{"formula": "MgO (magnesium monoxide)", "sg": "Fm-3m", "case": "biaxial ε_∥ = -1.5%, (001) plane", "xc": "rigid-ion Morse (force field)", "volume [Å³/atom]": 9.3, "expt.": "unstrained MgO (Fm-3m): volume 9.34 Å³/atom (diffraction)"}
{"formula": "Ag", "sg": "Fm-3m", "xc": "r2SCAN", "volume [Å³/atom]": 17.3, "expt.": "volume 16.87 Å³/atom (diffraction)"}
{"formula": "wurtzite boron monophosphide", "case": "biaxial ε_∥ = +1.6%, (11-20) plane", "xc": "SCAN", "volume [Å³/atom]": 11.9, "expt.": "unstrained BP (F-43m): volume 11.77 Å³/atom (diffraction)"}
{"formula": "C15 Ir2Y", "sg": "Fd-3m", "xc": "PET-OMat-S (machine-learned potential)", "volume [Å³/atom]": 18.1, "expt.": "volume 17.58 Å³/atom (diffraction)"}
{"formula": "cuprite red copper oxide", "case": "biaxial ε_∥ = -1%, (001) plane", "xc": "rigid-ion Morse (force field)", "volume [Å³/atom]": 13.0, "expt.": "unstrained Cu2O (Pn-3m): volume 12.96 Å³/atom (diffraction)"}
{"formula": "face-centered cubic titanium", "xc": "r2SCAN", "volume [Å³/atom]": 17.3, "expt.": "Ti (P63/mmc): volume 17.66 Å³/atom (diffraction)"}
{"formula": "body-centered tetragonal indium metal", "case": "uniaxially strained by +2% along [100]", "xc": "PBE", "volume [Å³/atom]": 27.6, "expt.": "unstrained In (I4/mmm): volume 25.49 Å³/atom (diffraction)"}
{"formula": "wurtzite aluminium nitride", "sg": "P6_3mc", "case": "uniaxially strained by +3% along [1-100]", "xc": "PBEsol", "volume [Å³/atom]": 10.6, "expt.": "unstrained AlN (P63mc): volume 10.43 Å³/atom (diffraction)"}